{"formula": "Al2 Be1 O6 Si1", "sg": "I4_1/amd, no. 141", "xc": "HSE", "theoretical band gap [eV]": 7.8}
{"formula": "Cd1 S1 Se1 Zn1", "sg": "R3m, no. 160", "xc": "AMSET without the carriers' screening of phonons (r²SCAN's bands fitted to HSE06's, with spin-orbit coupling)", "relative contribution of polar optical phonons to hole scattering in the pure crystal at 600 K [%]": 95, "best-to-worst-axis S²σ ratio at 600 K from AMSET, at the hole concentration that maximises the best-axis S²σ": 11.9, "peak thermoelectric power factor (PF) for holes along the most favorable axis calculated with AMSET at 600 K [μW/(cm K²)]": 7.4, "electrical conductivity σ computed with AMSET for 10¹⁹ cm⁻³ hole doping at 600 K [S/cm]": 17, "hole drift mobility μ computed using AMSET at a carrier density of 10¹⁹ cm⁻³ and 600 K [cm2/V·s]": 11}
{"formula": "Mg1 O3 Pt1", "sg": "R-3, no. 148", "case": "temperature: 300", "xc": "HSE", "phonon thermal conductivity in the direction of highest conductivity at room temperature from HSE06 Boltzmann transport calculations [W/(m K)]": 25.63, "isotropic average of κl at room temperature in the absence of isotopic disorder (HSE06 Boltzmann transport calculation) [W/(m K)]": 21.76, "relative contribution of four-phonon processes to the scattering of heat-carrying modes at room temperature, from the Boltzmann transport equation with HSE06 [%]": 4.4, "mean free path above which phonons carry half of the heat at room temperature (Boltzmann transport, HSE06) [nm]": 75.5, "κL along a at room temperature (HSE06, BTE) [W/(m K)]": 25.63, "b-axis lattice thermal conductivity at room temperature (HSE06, phonon BTE) [W/(m K)]": 25.63}
{"formula": "AlCrZr12N16", "sg": "P4/mmm", "xc": "r²SCAN", "reflectance contrast between polarisations at 555 nm [points]": 0}
{"formula": "Cs2 S1 Te2", "sg": "Pnma, no. 62", "xc": "r²SCAN", "ρ [g/cc]": 4.38, "formation energy with respect to competing phases [meV/atom]": 24, "atomization energy per atom [eV per atom]": 2.72}
{"formula": "Se7 W2", "sg": "P3, no. 143", "xc": "DD-r²SCANH with spin-orbit coupling", "difference between the lowest direct and fundamental band gaps (E_dir − Eg) in DD-r2SCANH [eV]": 0.00}
{"formula": "Ca2 Sb1 Se7 Y6", "sg": "Fm-3m, no. 225", "case": "wavelength: 555, thickness: 200", "xc": "GGA-PBEsol", "lowest plasma energy ħω_p over all polarisations [eV]": 3.39, "intermediate-to-maximum principal plasma frequency ratio": 1, "555 nm reflectivity [%]": 17, "quasi-static Q_LSPR (−ε1/ε2) at 555 nm": 0.00, "lightness in CIE L*a*b* colour space": 48, "a*": -1}
{"formula": "Ga12 Ho4 Ni1", "sg": "Im-3m, no. 229", "xc": "r²SCAN", "twice the first moment of the Eliashberg function α²F(ω) in r2SCAN [meV²]": 65, "ω_log (r2SCAN) [meV]": 13.6}
{"formula": "La2AlI3", "sg": "P-3m1", "xc": "GGA-PBEsol", "ρ [g/cc]": 5.19, "formation energy with respect to competing phases [meV/atom]": 34, "total DOS at the Fermi energy [per eV per atom]": 0.37}
{"formula": "Ga4 Ge1 Te4", "sg": "I-4, no. 82", "xc": "r²SCANh", "theoretical band gap [eV]": 1.8}
{"formula": "H1 Ni1 O2", "sg": "Pnma, no. 62", "xc": "r²SCAN+U", "incompressibility [GPa]": 123}
{"formula": "Ni1 Te2", "sg": "Pnma, no. 62", "xc": "GGA-PBEsol", "average volume per atom [A^3/atom]": 22, "measured": "Ni1 Te2 (P-3m1): volume = 22.94 Å³/atom (diffraction)"}
{"formula": "(103) Pt5 Ru1 surface", "sg": "P4/mmm, no. 123", "xc": "r²SCAN", "WF [eV]": 5.6}
{"formula": "Hf1 Li1 S2", "sg": "Fd-3m, no. 227", "xc": "r²SCAN", "total magnetic moment per atom [μB/atom]": 0.0}
{"formula": "Al2 Ca1 O4", "sg": "R3, no. 146", "xc": "r²SCAN", "static relative permittivity": 4}
{"formula": "Hg1 Mg3 S4", "sg": "P-4m2, no. 115", "xc": "r²SCAN", "incompressibility [GPa]": 59}